DFT results

formula; space group; functional; cell length a [Å]; lattice parameter b [Å]; lattice parameter c [Å]; measured
W₂BiErO₉; Pnma, #62; DFT (PBE); 32.335; 5.693; 3.961; a = 32.112, b = 5.64, c = 3.958 Å (293 K, diffraction, on the paper's own axes)